Computed values

r²SCAN predicts that LiSrYS<sub>3</sub> (C2/m) has a volume of 22.6 Å³ per atom.
HSE06+D3 gives Sb<sub>2</sub>Se<sub>3</sub> (R-3m) a volume of 25.4 Å³ per atom. As measured, Sb2Se3 (Pnma) has a volume of 27.09 Å³/atom (diffraction).
PBEsol gives Co<sub>2</sub>GaGe<sub>2</sub> (P-3m1) a volume of 13.4 Å³ per atom.
r2SCAN+rVV10 gives Mg<sub>2</sub>GeSe<sub>4</sub> (I-4) a volume of 25.8 Å³ per atom.
r2SCANh predicts that CaMg<sub>2</sub>Sb<sub>2</sub> (P-3m1) has a volume of 28.4 Å³ per atom. In the lab, it shows a volume of 28.51 Å³/atom (diffraction).
r2SCAN+rVV10 predicts that cubic Ti<sub>2</sub>C has a volume of 13.2 Å³ per atom.
r²SCAN predicts that Sm2Sn2O7 (Fd-3m) has a volume of 13.3 Å³ per atom.
r2SCANh predicts that Mg7GaV8O16 (P-1) has a volume of 9.7 Å³ per atom.